DFT results

formula; space group; case; method; remark; result; experiment
TmAu; Pm-3m; on the lattice of TmHg; PBE; -; largest spin moment on one atom 1.322 μB; -
In3GaSe4; Pm; -; PBE+D3(BJ); -; "shear modulus (Hill average) 15.94 GPa; Young's modulus (Hill average) 40.18 GPa; Poisson's ratio (Hill average) 0.260"; -
BiSbS3; Immm; -; r2SCAN+D3(BJ); -; longest distance from S to its first shell of neighbours 2.831 Å; -
LiTiWO5; Amm2; +0.75% uniaxial strain along [001]; PBE; doubtful; density of states within about 0.4 eV of the Fermi level 0.296 states/eV per atom; -
Cu3Au-type La3In; -; (110) biaxial strain, ε = -1%; PBE; -; volume 32.3 Å³/atom; unstrained La3In (Pm-3m): volume 32.88 Å³/atom (diffraction)
TiSnS4; -; free-standing 2D crystal; r2SCAN; -; ionization energy 6.74 eV; -
ZrSnTe4; P3m1; -; revTPSS; -; theoretical band gap 0.00 eV; -
NiSb2; Pnnm; (010) biaxial strain, ε = +1.6%; PBEsol; -; lowest optical phonon at the zone centre (negative if imaginary) 82.55 cm⁻¹; -